{"compound": "Zn4TeO7", "space_group": "F-43m", "method": "SevenNet-l3i5 (machine-learned potential)", "remark": "without LO-TO splitting", "highest zone-center phonon frequency [cm-1]": 633}
{"compound": "HfTiO4 (hafnium titanium oxide)", "space_group": "I4_1md", "method": "DFT-PBEsol", "hole mass (harmonic mean over directions) [m_e]": 2.217}
{"compound": "ZnSnSb2 (zinc tin antimonide)", "space_group": "I-42d", "method": "DFT-HSE06", "calculated smallest direct gap [eV]": 0.463, "observed": "band gap 0.4 eV"}
{"compound": "Ta2WN3 (tantalum tungsten nitride)", "space_group": "P-6", "system": "-1.5% uniaxial strain along [0001]", "method": "DFT-PBE", "density of states within about 0.2 eV of the Fermi level [states/eV per atom]": 0.371, "energy relative to the unstrained cell [meV/atom]": 3.972, "uniaxial stress, positive in tension [GPa]": -7.503}